1. Ag₂CeGe₂ (space group #139): PET-OMat-S (machine-learned potential) V/N 21 Å3/atom [experimental value: volume 20.30 Å³/atom (diffraction)]
2. D019 yttrium trialuminide (space group #194): PET-MAD-S 1.6 (machine-learned potential) V/N 20 Å3/atom
3. NbWCo6 (space group P-6m2), +2.4% biaxial strain in the (0001) plane: MACE-MPA-0 (machine-learned potential) V/N 12 Å3/atom
4. Hf₂S₂Se₄Zr (space group #8), P = 4 GPa: r2SCAN+D3(BJ) V/N 22 Å3/atom